Formula  Symmetry  Case  Theory  Remark  Result  measured
Li2CdSiS4  Pmn21  -  HSE06  -  theoretical E_gap 3.9 eV  band gap = 3.76 eV (orthorhombic)
D019 Mn3Ga  #194  double counting: fixed, kelvin: 600  r2SCAN+DMFT at 600 K with a fixed double counting  -  magnetic-ion share of the DMFT DOS at the gap edge where that share is smaller (0 if gapless or if a wide band sets the gap) 0.00 %  -
monoclinic Cu2Ga2Te3S  #5  -  r2SCAN+rVV10  -  incompressibility 64 GPa  -
Bi2O3  P-3m1  (01-11) surface  r²SCAN  -  γ_surf 0.1 J m-2  -
hexagonal Mn5Si3  -  -  r²SCAN  -  maximum local magnetic moment 3.26 μB; μ_0M_s 1.62 T; abs((N_↑ − N_↓)/(N_↑ + N_↓)) at E_F 8 %; energy gain of the FM state over the most stable alternative spin configuration 89 meV per magnetic atom  ordered moment = 2.3 μB (for Mn, the largest of the sites' moments)
BaIn2C2  P-3m1  -  G0W0@r2SCAN, before the exciton  -  theoretical G₀W₀ quasiparticle gap (excitonic effects neglected) 0.40 eV  -
stannite-type Cu2ZnSiTe4(101) surface  -  -  r²SCAN  -  γ_surf 0.4 J m-2  -
tetragonal MnCo2Ga4(102) surface  #123  -  r²SCAN  -  γ_surf 1.6 J m-2  -
Ca4Ni2RhC5  C2/m  (201) surface, no spin  r²SCAN  -  work function Φ 3.1 eV  -
orthorhombic Li2Nd3In4  #38  -  r²SCAN  -  calculated density 6.34 g/cm³; energy above the lowest-energy combination of other phases -14 meV atom⁻¹; DOS at the Fermi level 0.54 per eV per atom  -
tetragonal Sr2MnO4  #139  -  PBEsol+DMFT at 600 K  -  magnetic-ion share of the DMFT DOS at the gap edge where that share is smaller (0 if gapless or if a wide band sets the gap) 59 %  -
orthorhombic (HPOCl3)(AsF6)  #62  -  HSE06  -  theoretical direct gap E_g^dir 6.94 eV  -
tetragonal MnAl2Te4  #121  -  r2SCAN+rVV10  -  maximum local magnetic moment 4.35 μB; μ_0M_s 0.00 T; energy gain of the FM state over the most stable alternative spin configuration -8 meV per magnetic atom  -
cubic NaSrP  #216  -  AFQMC on cohesion (with the RPA's size correction)  -  AFQMC atomization energy per atom 3.02 eV atom⁻¹; ratio of the correlation contribution to the total cohesive energy 40 %  -
WC-type VN  P-6m2  along: 0 0 1  GGA-PBEsol  -  ideal tensile strength 130.6 GPa; critical strain at the ideal tensile strength 32 %  -
orthorhombic TlOH·H2O  #36  -  rev-vdW-DF2  -  calculated density 5.66 g/cm³; energy above the lowest-energy combination of other phases -6 meV atom⁻¹  -
Ge3Te2Se  P-3m1  (10-12) surface  r2SCAN+rVV10  -  valence band maximum below the vacuum level 4.4 eV  -
chalcopyrite BeSnAs2  I-42d  wavelength: 589  HSE06 with independent particles  -  independent-particle optical dielectric constant from the HSE06 band structure 10.26  -
monoclinic Ca2PtSi2  #12  u: 3.0, double counting: fixed, bands: r2scan, kelvin: 600  r2SCAN+DMFT at 600 K with U = 3 eV and a fixed double counting  -  magnetic-ion share of the DMFT DOS at the gap edge where that share is smaller (0 if gapless or if a wide band sets the gap) 0.00 %  -
monoclinic WO(PO4)  #15  -  r2SCAN+U  -  calculated density 5.67 g/cm³; energy above the lowest-energy combination of other phases 15 meV atom⁻¹  -
monoclinic Zr2Nb2C3(31-1) surface  #12  -  r²SCAN  -  γ_surf 2.0 J m-2  -
monoclinic Mg2Cd3TeS4  #8  -  r²SCAN  -  average volume per atom 26 A^3/atom  -
orthorhombic GdGaSn2(131) surface  #63  -  r²SCAN  -  work function Φ 3.8 eV  -
orthorhombic Hf3CoN  #63  -  r2SCAN with spin-orbit coupling in second variation  -  orbital magnetic moment of the most magnetic atom (r2SCAN) 0.061 μB  -
cubic Ta4Fe2N  #227  -  r²SCAN  -  average volume per atom 14 A^3/atom  -
trigonal Ge3Te2S(10-10) surface  #164  -  r2SCAN+rVV10  perhaps lowered by a distortion  γ_surf 0.3 J m-2  -
calcite-type ScBO3  -  -  HSE06  -  theoretical E_gap 6.3 eV  -
monoclinic NaGaP  #12  -  derived from r2SCAN and from AFQMC on cohesion (with the RPA's size correction)  -  E_coh/V (AFQMC) 0.1404 eV/Å³  -
monoclinic BaB2S4  #9  -  r²SCAN  -  formation energy -1.2 eV atom⁻¹  -
rhombohedral YBiTe3  #160  -  the RPA on a reaction (on r2SCAN's orbitals)  -  RPA energy released on O2 uptake 8.50 eV per molecule  -
In3GaP4  P-43m  -  r2SCAN+rVV10  -  incompressibility 75 GPa  -
rhombohedral Li3TbTe3  #148  -  r2SCAN+rVV10  -  formation energy -1.3 eV atom⁻¹  -